Computed values

| crystal | symmetry | system | method | net magnetic moment μ [μB per atom] | experiment |
|---|---|---|---|---|---|
| Hf2ZrCr2N5 | R3m | +0.5% biaxial strain in the (0001) plane | PBEsol | 0.47 | - |
| TaVSe$_5$ | I4mm, #107 | at 4.5 GPa | PW91 | 0.01 | - |
| Fe2SeTe | P3m1 | - | LDA (VWN) | 0.00 | - |
| KLaCr$_2$O$_6$ | P4/mmm, #123 | - | PBEsol | 0.40 | - |
| Fe$_3$RhCo$_2$ | Pmma, #51 | - | LDA | 2.19 | - |
| NiPS$_3$ | C2/m, #12 | - | r2SCAN0 | 0.00 | - |
| VTiO3 | Pm-3m | at 4 GPa | LDA | 0.60 | - |
| RbFeGe$_3$O$_8$ | C2, #5 | - | PBE+U | 0.00 | - |
| La$_2$MnSnO$_6$ | C2/m, #12 | -1% uniaxial strain along [100] | PBEsol | 0.50 | - |
| FeCu | I41/amd | - | PBEsol | 1.24 | FeCu (alloy, Fm-3m): saturation moment per atom = 1.162 μB (0 K, saturation magnetization) |
| WCrO$_4$ | Immm, #71 | +3% shear strain between [001] and [010] | PBE | 0.00 | - |
| Ni$_4$TiSiO$_8$ | F$\bar{4}$3m, #216 | - | r2SCAN | 0.57 | - |
| MoReTe$_4$ | P$\bar{6}$m2, #187 | - | r2SCAN | 0.17 | - |
| GdNiSb | F-43m | - | WC | 2.33 | - |
| RhCo$_{11}$ | Pmm2, #25 | at 10 GPa | LDA | 1.37 | - |
| Sr$_3$Cr$_2$O$_6$ | R$\bar{3}$c, #167 | - | PBE+U | 0.00 | - |